Simulation summary

Zr5AlSn3 (P63/mcm) | DFT-r2SCAN | bulk modulus K 113 GPa
ScNbC2 (R-3m) | DFT-r2SCAN | heat of formation -0.74 eV per atom
antifluorite Mg2Ge (Fm-3m) | HSE06 with spin-orbit coupling where it matters, averaged at 300 K, over all directions | direction-averaged hole mass from HSE06 0.42 m_e; vs lab value: hole mass = 0.31 m_e (quoted in a review)
PbZrO4 (P21212) | DFT-HSE06 | theoretical bandgap energy 2.67 eV
orthorhombic MgSiN2 (Pna21) | DFT-r2SCAN | heat of formation -1.37 eV per atom
Fe3Sn7 (Im-3m) | DFT-r2SCAN | volume 21.0 Å³ per atom
Zr2NTe (P63/mmc) | DFT-r2SCAN | volume 17.7 Å³ per atom
CaGd2BeO5 (Pna21), (001)-oriented surface | DFT-r2SCAN (remark: may be polar) | surface energy σ 1.55 J/m²
Be7HgSn8Sb16 (I-4) | HSEsol | heat of formation -0.03 eV per atom
CoSn2 (I4/mcm), (100) surface | DFT-r2SCAN | WF 4.37 eV
BaSiTeO6 (P312) | DFT-r2SCAN | bulk modulus K 117 GPa
half-Heusler ThNiSn, (110)-oriented surface, nonmagnetic calculation | DFT-r2SCAN | surface energy σ 1.47 J/m²
BaSb2O6 (P-31m) | DFT-HSE06 | theoretical bandgap energy 4.93 eV
Ag2CdZn3Ga2S8 (P1) | r2SCANh (remark: without LO-TO splitting) | highest-frequency Γ mode without LO–TO splitting 367 cm^-1
CuSi (Immm) | DFT-r2SCAN | theoretical bandgap energy 0.00 eV
Li2FeI4 (P-42m) | r2SCAN+rVV10 | shear modulus G 6 GPa | Young's modulus 16 GPa
CrNb8Mo3O32 (P1) | DFT-r2SCAN | bulk modulus K 133 GPa
Cs2AsCl5 (I4mm) | DFT-HSE06 | theoretical bandgap energy 4.08 eV
gamma-InSe (R3m) | rev-vdW-DF2 | theoretical bandgap energy 0.16 eV; vs lab value: band gap = 1.32 eV (rhombohedral, indirect)
ZrCuZn5 (P4/mmm), (001)-oriented surface | DFT-r2SCAN | surface energy σ 1.39 J/m²
In2Si2O7 (C2/m), (20-1)-oriented surface | DFT-r2SCAN | surface energy σ 1.25 J/m²
Mg4HgSe5 (R3m) | r2SCAN+rVV10 | heat of formation -1.20 eV per atom
Li2CuAl (F-43m) | DFT-r2SCAN | shear modulus G 37 GPa | Young's modulus 91 GPa
Sc36In18BN18 (P3m1), nonmagnetic calculation | DFT-r2SCAN | theoretical density 5.27 g/cm³ | cohesive energy 5.07 eV per atom | DOS at the Fermi level 0.75 per eV per atom